Compound; Symmetry; System; Method; Result
Gd3Al4SiO11N; F222; site: Gd5; PBEsol ΔSCF, scaled to measurement; "energy of Ce³⁺'s lowest 4f-5d absorption 2.28 eV; energy of Ce³⁺'s 5d-4f emission 1.93 eV"
Sr2Si5N8; Pmn21; -; PBEsol ΔSCF, scaled to measurement; "energy of Ce³⁺'s lowest 4f-5d absorption 2.89 eV; energy of Ce³⁺'s 5d-4f emission 2.54 eV"
YLuCs2Si2S8; P21; -; PBEsol ΔSCF, scaled to measurement; "energy of Ce³⁺'s lowest 4f-5d absorption 2.93 eV; energy of Ce³⁺'s 5d-4f emission 2.61 eV"
Gd9La7Si8O40; P1; -; r²SCAN+U ΔSCF, scaled to measurement; "energy of Ce³⁺'s lowest 4f-5d absorption 3.61 eV; energy of Ce³⁺'s 5d-4f emission 2.97 eV"
Mg4Sr3ON4; R-3m; site: Sr2; r²SCAN+U ΔSCF, scaled to measurement; energy of Ce³⁺'s lowest 4f-5d absorption 1.95 eV
SrAl2S4; Fddd; -; r²SCAN+U ΔSCF, scaled to measurement; "energy of Ce³⁺'s lowest 4f-5d absorption 3.10 eV; energy of Ce³⁺'s 5d-4f emission 3.01 eV"
Mg10Y2CaSr3Li2N12; C2/m; -; r²SCAN+U ΔSCF, scaled to measurement; energy of Ce³⁺'s lowest 4f-5d absorption 1.64 eV
KGd(CO3)2; C2/c; -; PBEsol ΔSCF, scaled to measurement; "energy of Ce³⁺'s lowest 4f-5d absorption 3.44 eV; energy of Ce³⁺'s 5d-4f emission 3.15 eV"
AlLuLa2Si2O10; P-1; -; r²SCAN+U ΔSCF, scaled to measurement; energy of Ce³⁺'s lowest 4f-5d absorption 3.74 eV
SrBaSF2; P3m1; -; r²SCAN+U ΔSCF, scaled to measurement; "energy of Ce³⁺'s lowest 4f-5d absorption 3.45 eV; energy of Ce³⁺'s 5d-4f emission 3.14 eV"
LaOBr; P4/nmm; -; r²SCAN+U ΔSCF, scaled to measurement; "energy of Ce³⁺'s lowest 4f-5d absorption 3.52 eV; energy of Ce³⁺'s 5d-4f emission 3.08 eV"